Simulation summary

| compound | symmetry | theory | calculated band gap [eV] | lab value |
|---|---|---|---|---|
| orthorhombic HfPbO3 | Ima2 | DD-r2SCANH with spin-orbit coupling | 4.16 | HfPbO3 (perovskite, Pbam): band gap 3.4 eV (optical measurement) |